r2SCAN run on W₂Ga (P3̄m1, trigonal) finished: cell volume per atom = 15.5 Å3/atom
r²SCAN+rVV10 run on Ba3Sn2As4 (P21/c) finished: cell volume per atom = 32.8 Å3/atom [measured: volume = 32.65 Å³/atom (diffraction)]
r²SCAN+rVV10 run on Na₅YO₄ (Pmmn, orthorhombic) finished: cell volume per atom = 15.8 Å3/atom
r²SCAN+rVV10 run on Pb₂BrCl₃ (C2/m, monoclinic) finished: cell volume per atom = 32.4 Å3/atom
r²SCAN+rVV10 run on Ag₂SiSeS₂ (Cmc2₁, orthorhombic) finished: cell volume per atom = 22.1 Å3/atom
r2SCAN run on Y₇Al₂₄CrO₄₈ (C2, monoclinic) finished: cell volume per atom = 10.6 Å3/atom
r2SCAN run on Ba3Fe2WO9 (P63mc) finished: cell volume per atom = 13.6 Å3/atom
r²SCAN+rVV10 run on Cs₂Zn₃S₄ (Ibam, orthorhombic) finished: cell volume per atom = 25.1 Å3/atom
r2SCAN run on Y₁₆HfZr₁₅O₅₆ (R3̄m, rhombohedral) finished: cell volume per atom = 13.1 Å3/atom
r²SCANh run on Cd₈Sn₄Ge₃SiP₁₆ (I4̄, tetragonal) finished: cell volume per atom = 23.6 Å3/atom
PBEsol run on Cs₂₄Pr₇AlO₂₄ (Cm, monoclinic) finished: cell volume per atom = 27.0 Å3/atom
HSE06 run on Zn₃O(SO₄)₂ (Cmcm, orthorhombic) finished: cell volume per atom = 12.6 Å3/atom [measured: Zn3O(SO4)2 (P21/m): volume = 12.29 Å³/atom (diffraction)]
r2SCAN run on Ag₇Mg(P₂O₇)₄ (C2, monoclinic) finished: cell volume per atom = 12.3 Å3/atom
r²SCAN+rVV10 run on Na₄BaBi₂ (R3̄m, rhombohedral) finished: cell volume per atom = 32.6 Å3/atom
r2SCAN run on NbCoB₃ (Cmcm, orthorhombic), without spin polarization finished: cell volume per atom = 8.7 Å3/atom
r²SCAN+rVV10 run on ScZr3 (P63/mmc), no spin finished: cell volume per atom = 23.3 Å3/atom